strontium yttrium gold selenide SrYAuSe₃ (space group No. 63) by PET-OMAD-S (machine-learned potential) -> volume 24.4 Å³/atom
Cr4Ru (space group I4/m), -2% biaxial strain in the (001) plane by MS-PBEl -> volume 11.5 Å³/atom
beryllium zinc telluride BeZn₂Te₃ (space group No. 156), at 2 GPa by PBEsol -> volume 25.1 Å³/atom
AgRhS2 (space group R-3m) by MACE-MPA-0 (machine-learned potential) -> volume 20.1 Å³/atom
Lu2InBiO6 (space group R3) by PBEsol -> volume 14.0 Å³/atom
Mg2YSi2 (space group P4/mmm) by HSE06 -> volume 20.1 Å³/atom
D03 triiron aluminide, +2% biaxial strain parallel to (001) by MEAM (force field) -> volume 12.2 Å³/atom
indium gallium nitride InGa₃N₄ (space group No. 215), -1% [110] uniaxial strain by PBEsol -> volume 12.3 Å³/atom
magnesium ruthenium hydride Mg₂RuH₆ (space group No. 225) by PBEsol -> volume 7.9 Å³/atom
Zr₄CO₃ (space group No. 221) by PBEsol -> volume 11.9 Å³/atom
pyrite-type titanium(IV) oxide by r2SCAN+D3(BJ)-ATM -> volume 9.5 Å³/atom; vs experiment: TiO2 (P42/mnm): volume = 10.41 Å³/atom (diffraction)
BaIn₂Te₂Se₂ (space group No. 5) by r2SCAN+SOC -> volume 35.3 Å³/atom
bismuth vanadium oxide Bi₂VO₅ (space group No. 36) by r2SCAN -> volume 15.4 Å³/atom
PbSi7C2Ge6 (space group Imm2), +1.6% uniaxial strain along [001] by HSE06 -> volume 18.9 Å³/atom
Ca2Ga2S5 (space group P-3m1) by rVV10 -> volume 23.2 Å³/atom
Cs₂Na₂MgZnO₄ (space group No. 5) by r2SCAN+D3(BJ)-ATM -> volume 16.4 Å³/atom
molybdenum bismuth arsenide MoBiAs (space group No. 12) by r2SCAN -> volume 23.3 Å³/atom
scandium indium aluminum nitride Sc₄InAl₂N₇ (space group No. 160) by PBEsol -> volume 10.5 Å³/atom
GeSi₃ (space group No. 115), +1.6% [100] uniaxial strain by PBEsol -> volume 20.8 Å³/atom
beryllium cadmium zinc selenide BeCd₂Zn₅Se₈ (space group No. 160) by r2SCAN -> volume 23.5 Å³/atom
cobalt monoaluminide (space group No. 198) by EAM (force field) -> volume 14.0 Å³/atom
Ba2LuPO6 (space group Fm-3m), +1.6% biaxial strain in the (001) plane by HISS+SOC -> volume 12.7 Å³/atom
NaYS2 (space group R-3m) by PBEsol -> volume 22.1 Å³/atom; vs experiment: volume = 22.49 Å³/atom (302 K, diffraction)
Ru-Ir compound Ru₅Ir (space group No. 189) by r2SCAN+SOC -> volume 13.6 Å³/atom
NbVRe2 (space group Fm-3m) by rev-vdW-DF2 -> volume 15.1 Å³/atom
magnesium zinc oxide MgZn₃O₄ (space group No. 65) by PBEsol -> volume 9.7 Å³/atom
magnesium zinc oxide Mg₆ZnO₇ (space group No. 139) by rigid-ion Morse (force field) -> volume 9.5 Å³/atom
strontium silver selenide SrAg₂Se₂ (space group No. 164) by vdW-DF3-opt1 -> volume 23.7 Å³/atom
CsSiS₃ (space group No. 2) by r2SCAN -> volume 28.4 Å³/atom
Nb-Ru-Ni-Al compound NbRuNiAl (space group No. 119), at 6 GPa by PBEsol -> volume 13.5 Å³/atom
K₄Li₄SeS₃ (space group No. 107) by PBEsol -> volume 21.7 Å³/atom
Fr₄ZnAsP (space group No. 160) by HSE06 -> volume 47.2 Å³/atom